Computed values

crystal & space group & case & expt. & theory & atomic volume [Å³/atom] \\
\hline
TiHfSr$_{2}$O$_{6}$ & P4/mmm & at p = 12 GPa & - & LDA & 11.8 \\
GeSi$_{5}$C$_{6}$ & P3m1 & - & - & PET-OMat-S (machine-learned potential) & 10.8 \\
ReW & Cmmm & - & - & MACE-MPA-0 (machine-learned potential) & 15.4 \\
Cd2WMoO8 & P2 & +2.4% uniaxial strain along [001] & - & PBE+rVV10L & 12.9 \\
Zn$_{5}$Mg$_{3}$O$_{8}$ & P3m1 & - & - & PET-OMat-S (machine-learned potential) & 12.3 \\
NiSi & P6$_{3}$/mmc & - & NiSi (Pnma): volume 12.10 Å³/atom (diffraction) & GFN1-xTB (tight binding) & 14.2 \\
zinc-blende InN & - & - & InN (P63mc): volume 15.39 Å³/atom (diffraction) & PBE+D3(BJ) & 15.7 \\
CuLaOSe & P4/nmm & -2% isotropic strain within the (110) plane & unstrained CuLaOSe (P4/nmm): volume 18.19 Å³/atom (diffraction) & PBE & 17.9 \\